DFT results

Na2SiS3 (No. 14); DFT-r2SCAN; r2SCAN Eg w/o SOC 4.01 eV
C30H40S8 (No. 2); r2SCAN+rVV10; dNN(C–H) 1.08 Å; first-neighbor distance r(C–C) 1.35 Å; dNN(C–S) 1.72 Å
CsNaPuF6 (P-31c); r2SCAN+U; depth of the other spin channel's band edge below the valence band maximum 2.06 eV; E_CBM(opposite spin) − E_CBM 0.98 eV
Zr4Co7Ga6 (Im-3m); DFT-r2SCAN; N_4d(EF) of Zr in states/(eV·Zr atom) 0.56; N_3d(EF) of Co in states/(eV·Co atom) 0.63; N_4s(EF) of Ga in states/(eV·Ga atom) 0.018; N_4p(EF) of Ga in states/(eV·Ga atom) 0.31
Co2F5 (Cc); r2SCAN+U; pressure coefficient of the band gap dE_g/dP -23.9 meV/GPa; calculated band-gap deformation potential dE_g/d ln V 1.29 eV; calculated direct-gap volume deformation potential aV 1.29 eV; volume scaling exponent of the magnetic moment 0.03; bulk modulus 54.0 GPa
Y13Lu3O24 (No. 1); DFT-r2SCAN; energy spacing of the two uppermost valence bands 0.00 eV
C14H10CdN2O5 (No. 13); DFT-HSE06; calculated minimum direct energy gap 2.99 eV; calculated band gap in the presence of spin-orbit coupling 2.86 eV
Pu2CuTlS4 (No. 63); DFT-r2SCAN; principal component of the electric field gradient at the thallium site 5.48 ×10²¹ V/m²; ηQ(Tl) 0.30; principal component of the electric field gradient at the copper site -1.64 ×10²¹ V/m²; ηQ(Cu) 0.70; size of the Cu NMR quadrupolar coupling CQ 8.73 MHz; highest pure quadrupole resonance frequency of copper 4.71 MHz
Sn6Mn6Sc (No. 191); DFT-r2SCAN; elastic constant C11 122 GPa; elastic constant C12 21.3 GPa; elastic constant C13 34.9 GPa; elastic constant C33 168 GPa; elastic constant C44 45.8 GPa
CsCrCl3 (C2/c); r2SCAN+U+rVV10; CBM effective mass 9.60 m_e
Ti3AlCN (P-3m1); DFT-r2SCAN; shear elastic modulus 137 GPa; modulus of elasticity in tension 326 GPa; Poisson's ratio ν 0.19; density 4.43 g/cm³; bulk modulus 177 GPa; elastic anisotropy index Aᵁ 0.04; vs observed: Ti3AlCN (312 MAX phase, P63/mmc): Poisson's ratio 0.21, density 4.5 g/cm³; Ti3AlCN (MAX 312, P63/mmc): bulk modulus 219 GPa (anvil cell compression); Ti3AlCN (alloy, P63/mmc): Young's modulus 330 GPa (300 K, resonant ultrasound spectroscopy); Ti3AlCN (phase not stated): shear modulus 137 GPa (polycrystal, un-annealed, ultrasound)
PtMn2Ge (No. 123); DFT-r2SCAN; shear elastic modulus 56.6 GPa; modulus of elasticity in tension 148 GPa; Poisson's ratio ν 0.31; density 10.6 g/cm³; bulk modulus 130 GPa; elastic anisotropy index Aᵁ 0.25